Calculated properties

## cubic perovskite NiAgF3
r2SCAN+U results
site magnetic moment (max.): 1.73 μ_B
μ_0M: 0.00 T
magnetic energy difference ΔE = E_other − E_FM (lowest-energy other order): -80 meV per magnetic atom

## Ni2Fe3Si3 (#193)
DFT-r2SCAN results
site magnetic moment (max.): 2.30 μ_B
μ_0M: 0.00 T
spin polarization ratio at the Fermi energy (absolute value): 0.00 %
magnetic energy difference ΔE = E_other − E_FM (lowest-energy other order): -23 meV per magnetic atom

## V6Ni4Ca5O24 (#98)
DFT-HSE06 results
remark: the magnetic order is undecided
site magnetic moment (max.): 1.71 μ_B
μ_0M: 0.00 T
magnetic energy difference ΔE = E_other − E_FM (lowest-energy other order): -1 meV per magnetic atom

## Ca2Ba3As3 (#193)
r2SCAN+rVV10 results
remark: the magnetic order is undecided
site magnetic moment (max.): 0.07 μ_B
μ_0M: 0.05 T

## V12BeCa3O32 (#1)
DFT-HSE06 results
remark: the magnetic order is undecided
site magnetic moment (max.): 0.77 μ_B
μ_0M: 0.04 T
magnetic energy difference ΔE = E_other − E_FM (lowest-energy other order): -3 meV per magnetic atom

## Ba2YO3 (P4/nmm)
r2SCAN+rVV10 results
remark: the magnetic order is undecided
site magnetic moment (max.): 0.08 μ_B
μ_0M: 0.07 T
spin polarization ratio at the Fermi energy (absolute value): 58 %

## Ga4Co3Li (#229)
r2SCAN+rVV10 results
remark: the magnetic order is undecided
site magnetic moment (max.): 0.91 μ_B
μ_0M: 0.00 T
spin polarization ratio at the Fermi energy (absolute value): 0.00 %
magnetic energy difference ΔE = E_other − E_FM (lowest-energy other order): -4 meV per magnetic atom

## Cr2VBO6 (P-1)
DFT-r2SCAN results
site magnetic moment (max.): 2.40 μ_B
μ_0M: 0.00 T

## TaTiSb3S4 (#1)
r2SCAN+D4 results
remark: the magnetic order is undecided
site magnetic moment (max.): 0.46 μ_B
μ_0M: 0.03 T
spin polarization ratio at the Fermi energy (absolute value): 16 %

## MnP2 (manganese diphosphide) (#58)
DFT-r2SCAN results
site magnetic moment (max.): 1.68 μ_B
μ_0M: 0.00 T
spin polarization ratio at the Fermi energy (absolute value): 0.00 %
magnetic energy difference ΔE = E_other − E_FM (lowest-energy other order): -48 meV per magnetic atom

## W3FeLi2O12 (#2)
r2SCAN+U results
site magnetic moment (max.): 3.49 μ_B
μ_0M: 0.00 T
magnetic energy difference ΔE = E_other − E_FM (lowest-energy other order): -6 meV per magnetic atom

## infinite-layer FeSrO2
r2SCAN+U results
site magnetic moment (max.): 3.38 μ_B
μ_0M: 0.00 T
magnetic energy difference ΔE = E_other − E_FM (lowest-energy other order): -130 meV per magnetic atom
experiment: ordered moment 3.6 μB (for Fe, at 10 K, by neutron diffraction, on a powder)

## Sn3NiCo2 (#191)
DFT-r2SCAN results
site magnetic moment (max.): 1.13 μ_B
μ_0M: 0.00 T
spin polarization ratio at the Fermi energy (absolute value): 0.00 %
magnetic energy difference ΔE = E_other − E_FM (lowest-energy other order): -6 meV per magnetic atom

## V2Sb (I4/mmm)
DFT-r2SCAN results
site magnetic moment (max.): 1.82 μ_B
μ_0M: 0.00 T
spin polarization ratio at the Fermi energy (absolute value): 0.00 %

## rutile iron dioxide
DFT-r2SCAN results
site magnetic moment (max.): 2.93 μ_B
μ_0M: 0.00 T
magnetic energy difference ΔE = E_other − E_FM (lowest-energy other order): -198 meV per magnetic atom

## Gd5Ba2Te7 (#139)
DFT-r2SCAN results
site magnetic moment (max.): 7.16 μ_B
μ_0M: 0.00 T
spin polarization ratio at the Fermi energy (absolute value): 0.00 %
magnetic energy difference ΔE = E_other − E_FM (lowest-energy other order): -45 meV per magnetic atom